Computed values

PET-OMAD-S (machine-learned potential) gives InGa5NAs5 (space group P3m1) (remark: without LO-TO splitting) a top optical phonon of 518 cm⁻¹.
EAM (force field) gives PtPdCo (space group No. 107) (remark: without LO-TO splitting) a top optical phonon of 243 cm⁻¹.
PET-OMat-S (machine-learned potential) gives LaYS3 (space group P3m1) (remark: without LO-TO splitting) a top optical phonon of 279 cm⁻¹.
MACE-MPA-0 (machine-learned potential) gives manganese diboride (space group No. 191) (remark: not the ground state; without LO-TO splitting) a top optical phonon of 868 cm⁻¹.
GFN1-xTB (tight binding) predicts that V4ZrN5 (space group No. 139) (remark: without LO-TO splitting) has a top optical phonon of 550 cm⁻¹.
In experiments on Ba2YNbO6 (Fm-3m), the highest zone-centre phonon is 806 cm⁻¹ (powder, Raman). GGA-PBEsol gives Ba2YNbO6 (space group Fm-3m) (remark: without LO-TO splitting) a top optical phonon of 805 cm⁻¹.
GGA-PBEsol predicts that Al7P3As2Sb2 (space group No. 160) (remark: without LO-TO splitting) has a top optical phonon of 449 cm⁻¹.
r²SCAN predicts that TiGeO4 (space group No. 216) (at p = 3 GPa) (remark: without LO-TO splitting) has a top optical phonon of 1084 cm⁻¹.